{"formula": "HfNi2Zn", "sg": "P4/mmm", "xc": "HSEsol", "V/N [A^3/atom]": 13.6}
{"formula": "RuCo2NiRh2Al6", "sg": "Pmm2", "xc": "HSEsol", "V/N [A^3/atom]": 12.0}
{"formula": "Mg₂Pb₅Se₂Te₅", "sg": "R3m", "case": "(0001) in-plane biaxial strain of +0.5%", "xc": "r2SCAN", "V/N [A^3/atom]": 30.9}
{"formula": "PtMn", "sg": "P4/mmm", "case": "+0.75% uniaxial strain along [100]", "experiment": "unstrained PtMn (P4/mmm): volume = 14.66 Å³/atom (diffraction)", "xc": "HSE06", "V/N [A^3/atom]": 15.3}